DFT results

C4H4Br2HgN2 (C2/c) by MACE-MPA-0+D3(BJ) (machine-learned potential) (remark: doubtful: it relaxed to a cell whose proportions differ from the given one's by over 8%) => V/N 15.6 Å³/atom; vs measured: volume = 14.99 Å³/atom (293 K, diffraction)
SnCr6P (Pm-3, #200) by HSE06 hybrid DFT => formation energy 0.79 eV atom⁻¹
C12H6Se6 (C2/c, #15) by r2SCAN+D3(BJ) (remark: doubtful: two programs disagree under rVV10) => a-axis length 24.01 Å, lattice parameter b 10.60 Å, c-axis length 5.724 Å; vs measured: a = 24.64, b = 11.077, c = 5.64 Å (single crystal, 295.02 K, single-crystal X-ray diffraction, on the paper's own axes)
InB5P3As3 (Cm, #8) by HSE06 hybrid DFT => density of electronic states g(E) within roughly 0.4 eV on either side of the Fermi level 0.090 states/eV per atom
NaGeBiTe3 (P3m1, #156) by HSE06 hybrid DFT => theoretical bandgap energy 1.36 eV
GaVMgO4 (Imma, #74) by MACE-MPA-0 (machine-learned potential) (remark: without LO-TO splitting) => highest Γ-point phonon frequency 695 cm-1
VGe (P2_13, #198) by DFT-LDA => formation energy -0.34 eV atom⁻¹
PbSnRh6 (Cm, #8) by PET-OMAD-S (machine-learned potential) => formation energy -0.12 eV atom⁻¹
Ba3Nb2TiO9 (P-3m1) by r2SCAN meta-GGA => a-axis length 5.752 Å, c-axis length 7.047 Å, crystallographic density Dx 6.495 g/cc, nearest-neighbor distance averaged over all atoms 2.197 Å
W3Co4Ag (P3m1) by rMS-RPBEl (remark: doubtful: it includes the strain energy of another functional's geometry) => formation energy 0.36 eV atom⁻¹
ordered Sc0.5Ga0.25Al0.25N (I-4, #82), uniaxially strained by -3% along [110] by r2SCAN meta-GGA => strain-induced change in total energy 5.522 meV/atom, uniaxial stress σ (positive in tension) -4.817 GPa
Al2Ag3Co2 (C2/m, #12), (001)-plane biaxial strain: -1.6% by WC => density of electronic states g(E) within roughly 0.2 eV on either side of the Fermi level 0.699 states/eV per atom
CuCo7Nb3Ti (R3m, #160), uniaxially strained by -3% along [11-20] by r2SCAN meta-GGA => strain-induced change in total energy 11.69 meV/atom, uniaxial stress σ (positive in tension) -10.19 GPa
Ge2Si3 (Imma) by MACE-MPA-0 (machine-learned potential) => V/N 21.4 Å³/atom
Hg2Mg4S2Te3Se (Cm) by r2SCAN meta-GGA => hole effective mass (harmonic mean over directions) 0.248 mₑ
WSe3O12 (C2), -2% uniaxial strain along [001] by HSE06 hybrid DFT => longest center-to-vertex distance in the O coordination polyhedron 1.909 Å, mean transverse normal strain 0.480 %
ScPt5 (P6/mmm) by vdW-DF-cx => V/N 17.5 Å³/atom
ordered Cd0.25Zn0.75Pt (I4/mmm, #139) by DFT-LDA (remark: doubtful: it includes the strain energy of another functional's geometry) => formation energy -0.48 eV atom⁻¹
Hf2Ru3Ni4 (C2/m) by optPBE-vdW (remark: doubtful: it includes the strain energy of another functional's geometry) => formation energy -0.26 eV atom⁻¹
YBrClI (P-1, #2), +1% [010] uniaxial strain, lateral dimensions fixed by DFT-LDA => theoretical bandgap energy 2.40 eV
Ge6SSe3Te2 (P3m1, #156), (0001)-plane biaxial strain: +1% by GGA-PBEsol (remark: doubtful: the gap is so narrow that the bands may be inverted) => hole effective mass (harmonic mean over directions) 0.125 mₑ
ilmenite-type TiZnO3, uniaxially strained by -0.5% along [0001] by GGA-PBEsol => hole effective mass (harmonic mean over directions) 1.407 mₑ, strain-induced change in total energy 0.221 meV/atom, uniaxial stress σ (positive in tension) -1.035 GPa
SnGaYSi (P4/mmm, #123), (110)-plane biaxial strain: +1% by HISS => strain-induced change in total energy 2.282 meV/atom, avg. in-plane stress (+ = tension) 1.702 GPa
Co2RhIr3W4 (C2, #5) by rMS-RPBEl (remark: doubtful) => density of electronic states g(E) within roughly 0.2 eV on either side of the Fermi level 0.792 states/eV per atom